DFT results

In experiments on NbIr (P4/mmm), the volume is 15.68 Å³/atom (diffraction). When L10 NbIr is calculated with DFT-LDA, the volume is 15 Å^3/atom.
We ran HSE on Lu₂AsBi (space group #166) and found that its volume is 26 Å^3/atom.
We ran r²SCAN on TaW (space group #227) and found that its volume is 17 Å^3/atom.
When CaCu (space group #166) is calculated with vdW-DF2, the volume is 28 Å^3/atom.
We ran DFT-LDA on Mo₂CuAl₅ (space group #123) and found that its volume is 14 Å^3/atom.
We ran SevenNet-l3i5+D3(BJ) (machine-learned potential) on ZnMg3S3Se (space group R3m) (+1% biaxial strain in the (11-20) plane) and found that its volume is 23 Å^3/atom.
We ran PBEsol+D3(BJ) on GaAl₂NP₂ (space group #44) (at 1.5 gigapascals) and found that its volume is 16 Å^3/atom.
When rock-salt magnesium selenide (space group #225) is calculated with DFT-LDA, the volume is 20 Å^3/atom.
When 2H-aluminum phosphide (+1% isotropic strain within the (0001) plane) is calculated with GGA-PBEsol, the volume is 21 Å^3/atom.
In experiments on VTe2 (C2/m), the volume is 24.47 Å³/atom (diffraction). When VTe2 (space group P-3m1) is calculated with DFT-LDA (remark: doubtful), the volume is 23 Å^3/atom.
We ran optB88-vdW+U on LaFeCoP2 (space group I-4m2) and found that its volume is 16 Å^3/atom.
We ran GGA-PBEsol on In₂GaAlP₄ (space group #156) and found that its volume is 23 Å^3/atom.
When CoPt₃O₆ (space group #65) is calculated with SevenNet-0 (machine-learned potential) (remark: not the ground state), the volume is 12 Å^3/atom.
When Pb3SiCl2 (space group C2/m) is calculated with HISS, the volume is 30 Å^3/atom.
We ran Stillinger-Weber (force field) on HgZnSSe (space group P3m1) and found that its volume is 24 Å^3/atom.
Experimentally, unstrained GeO2 (P3221) has a volume of 13.53 Å³/atom (diffraction). When quartz-type germanium dioxide (+0.8% uniaxial strain parallel to [11̄00]) is calculated with MACE-MPA-0+D3(BJ) (machine-learned potential), the volume is 14 Å^3/atom.